Simulation summary

| formula | space group | system | method | remark | workfunction [eV] | measured |
|---|---|---|---|---|---|---|
| CaPtGa | Pnma | (010) face, 8.8 Å thick film | PBEsol | - | 3.62 | - |
| Ni | Fm-3m | (001) face, 8.8 Å thick film | PBEsol | - | 5.03 | work function 5.22 eV ((001) face) |
| rhombohedral GeSe | - | isolated sheet, 3-layer-thick film | r²SCAN+rVV10 | doubtful | 5.28 | GeSe (Pnma): work function 5.27 eV (photoemission) |
| MoReS2Se2 | Cm | isolated sheet, 1L | rev-vdW-DF2 | doubtful | 4.93 | - |
| AgCuAl | C2/m | (100) surface, 6.6 Å film | LDA | - | 4.72 | - |
| Li2Au5 | C2/m | (100) face, 9.4 Å thick film | PBE+rVV10L | - | 4.11 | - |
| α-Ti | P63/mmc | (0001) surface, 11.5 Å film | PBE | - | 4.41 | work function 4.45 eV ((0001) face) |
| NiAl6 | R-3m | (11-20) surface, 4.2 Å film | LDA | - | 4.36 | - |